DFT results

According to GGA-PBEsol, MgZnSe2 in R3m has an atomic volume of 24.2 Å³/atom.

At the SevenNet-l3i5 (machine-learned potential) level, Ca2Nb2O7 in Cmc21 shows an atomic volume of 13.6 Å³/atom. As measured, Ca2Nb2O7 (Pna21) has a volume of 12.73 Å³/atom (293 K, diffraction).

At the r2SCAN+rVV10 level, Y₂HfGeO₇ in Cm (P = 10 GPa) shows an atomic volume of 11.4 Å³/atom.

According to MACE-MPA-0 (machine-learned potential), GeSi₂O₆ in C2 (uniaxial strain ∥ [001]: -1.2%) has an atomic volume of 13.5 Å³/atom.

According to r²SCAN, Cu₂NiSn in Fm3̄m has an atomic volume of 13.5 Å³/atom. Experimentally, Cu2NiSn (Fm-3m) has a volume of 13.26 Å³/atom (diffraction).

At the PET-OMAD-S (machine-learned potential) level, SnSi₃CGe₃ in Pmm2 (-3.6% (001) biaxial strain) shows an atomic volume of 18.4 Å³/atom.

According to GGA-PBEsol, Ru2FeSn in Fm-3m has an atomic volume of 14.5 Å³/atom. Measurements on it find a volume of 14.91 Å³/atom (diffraction).

According to GGA-PBEsol, Sr₂LaTaO₆ in Pmm2 (P = 2 GPa) has an atomic volume of 16.5 Å³/atom.

According to PET-MAD-S 1.6+D3(BJ) (machine-learned potential), Sb₂SSeI₂ in P2₁/m (uniaxial strain ∥ [001]: -1.6%) has an atomic volume of 30.8 Å³/atom.

At the PET-OMAD-S (machine-learned potential) level, TaMoN₂ in Imm2 (uniaxial strain ∥ [010]: +2.4%) shows an atomic volume of 10.3 Å³/atom.

According to PBEsol+D3(BJ), In₄PSb₂As in Pm has an atomic volume of 30.0 Å³/atom.

According to rigid-ion Morse (force field), MgZn₂O₃ in P3m1 (P3m1 atomic arrangement with 17% mixed pairs) has an atomic volume of 11.8 Å³/atom.

At the GGA-PBE level, Ti₂Fe₄SnC in P4/mmm shows an atomic volume of 12.0 Å³/atom.

At the CHGNet 0.3.0 (machine-learned potential) level, Li₂FeCoP₂ in P4̄m2 shows an atomic volume of 12.9 Å³/atom.

According to PET-OMAD-S (machine-learned potential), Si₇C₆Ge in Cm (P = 8 GPa) has an atomic volume of 11.3 Å³/atom.

According to EAM (force field), L12 Au₃Cu has an atomic volume of 15.7 Å³/atom. Measurements on it find a volume of 15.76 Å³/atom (diffraction).

According to GGA-PBE, Hf₃Zr₄Sn in Pmm2 (uniaxial strain ∥ [001]: +4.5%) has an atomic volume of 23.2 Å³/atom.

According to SevenNet-l3i5 (machine-learned potential), Pt2TlS3 in P-3m1 (+0.75% biaxial strain in the (0001) plane) has an atomic volume of 23.3 Å³/atom.

According to r²SCAN, SiSn in Fm3̄m has an atomic volume of 22.2 Å³/atom.

According to EAM (force field), CoAg₂Cu in Pmm2 (-3% (001) biaxial strain) has an atomic volume of 14.3 Å³/atom.

At the GGA-PBEsol level, W₂Si₃C₅ in R3m (uniaxial strain ∥ [0001]: -1%) shows an atomic volume of 11.2 Å³/atom.

According to GGA-PBEsol, HfZrPd₂Al₂ in P6̄2m has an atomic volume of 17.2 Å³/atom.

At the GGA-PBEsol level, rock-salt vanadium nitride shows an atomic volume of 8.5 Å³/atom. When it is measured, the volume is 8.82 Å³/atom (293 K, diffraction).

According to MACE-MPA-0 (machine-learned potential), PbSnHf₂O₆ in P4/mmm has an atomic volume of 14.3 Å³/atom.

At the GGA-PBE level, cubic magnesium hexafluorozirconate (P = 20 GPa) shows an atomic volume of 13.7 Å³/atom.

At the PBE+rVV10L level, W₂TaSi₆ in Fmmm shows an atomic volume of 14.0 Å³/atom.

At the PBE+U level, SrCo₂Ge₂O₇ in Pmn2₁ shows an atomic volume of 14.7 Å³/atom.

At the PET-MAD-S 1.6 (machine-learned potential) level, BaSrHfTiO₆ in Cm (uniaxial strain ∥ [001]: -2%) shows an atomic volume of 13.1 Å³/atom.

According to GGA-PBE, CoPdCu in P3m1 has an atomic volume of 13.0 Å³/atom.

According to PBE+U, LiCu2VO3 in Pnnm has an atomic volume of 12.0 Å³/atom.

At the GGA-PBE level, NiCu in C2/m shows an atomic volume of 11.3 Å³/atom.

According to optB86b-vdW, Ba2SnRuO6 in Fm-3m has an atomic volume of 13.8 Å³/atom.